DFT results

Task: estimate the r2SCAN result for calcium chlorite (C2, No. 5).
Answer: V/N 18.5 A^3/atom
Measurements on Ca(ClO2)2 (Ccce) find a volume of 14.84 Å³/atom (293 K, diffraction).